{"compound": "ordered Ba0.5Sr0.5TiO3", "space_group": "Amm2, #38", "method": "PBE", "average volume per atom [Å³/atom]": 12.9}
{"compound": "NiZnSn2", "space_group": "P-3m1", "system": "-3% biaxial strain in the (0001) plane", "method": "LDA", "average volume per atom [Å³/atom]": 17.5}
{"compound": "LaNbO4", "space_group": "P-4m2, #115", "method": "r2SCAN", "average volume per atom [Å³/atom]": 12.6, "experiment": "LaNbO4 (C2/c): volume = 13.85 Å³/atom (diffraction)"}
{"compound": "CeMg2Si2-type BaPd2As2", "method": "PBEsol", "average volume per atom [Å³/atom]": 21.2}